Calculated properties

compound & symmetry & case & functional & remark & result & measured \\
\hline
niobium tungsten oxide NbWO₄ & #109 & - & DFT (PBEsol) & - & frequency of the lowest Γ-point optical mode (negative values denote imaginary frequencies) 135.4 1/cm & - \\
Cd₄MnS₄Se(100) surface & #82 & 18.3-Å-thick slab & DFT (r2SCAN) & - & surface formation energy 0.80 J/m2 & - \\
NbRh2Al3 & P4/mmm & - & PET-OMat-S (machine-learned potential) & - & single-crystal elastic constant C44 107.4 GPa; ν_VRH 0.281; longitudinal wave velocity of the polycrystalline aggregate 6.269 km/s; transverse sound velocity vt of the polycrystalline aggregate 3.460 km/s; elastic Debye temperature θD 469.1 K & - \\
AlInS2 & Pmn21 & - & TASK & - & CBM effective mass 0.39 m_e & - \\
rubidium lead bromide Rb₄PbBr₆ & #167 & - & DFT (r2SCAN) & - & a-axis length 13.39 Å; c lattice constant 16.56 Å & a = 13.329, c = 16.478 Å (diffraction) \\
Ag₂B₂MnO₆ & #148 & aluminum incorporated on the boron sublattice, substituted fraction x = 1/8 & DFT (PBEsol) & - & total spin moment ms of the cell 12 μ_B; largest local spin magnetic moment μ_spin 2.755 μ_B & - \\
Mn3P & Cmcm & - & PBEsol+DMFT & not the ground state & long-time d-shell moment in the paramagnet (maximum over sites) 3.098 μ_B; maximum equal-time d-shell moment 3.369 μ_B & - \\
Pt₉Zn₂In intermetallic & #123 & neutral zinc monovacancy, supercell of 24 atoms & DFT (PBEsol) & - & electronic DOS in a window of about ±0.4 eV centered on the Fermi energy 0.789 states/eV per atom & - \\
Ta₂AuAl intermetallic & #123 & mercury incorporated on the aluminum sublattice, substituted fraction x = 1/8 & DFT (PBEsol) & - & electronic DOS in a window of about ±0.4 eV centered on the Fermi energy 0.574 states/eV per atom & - \\
WPO₅ & #15 & nitrogen incorporated on the oxygen sublattice (site 1 of 3), substituted fraction x = 1/20 & hybrid DFT (HSE06) & - & electronic DOS in a window of about ±0.4 eV centered on the Fermi energy 0.224 states/eV per atom & - \\
Sc9ZrAl2 & P4/mmm & - & vdW-DF-cx & - & electronic DOS in a window of about ±0.4 eV centered on the Fermi energy 1.342 states/eV per atom & - \\
magnesium cadmium zinc sulfide MgCd₂ZnS₄ & #160 & - & DFT (PBEsol) & - & hole effective mass mh* harmonically averaged over directions 0.425 m_e; Hill shear modulus 19.85 GPa; VRH Young's modulus 53.90 GPa; single-crystal elastic constant C11 93.41 GPa; single-crystal elastic constant C12 47.39 GPa & - \\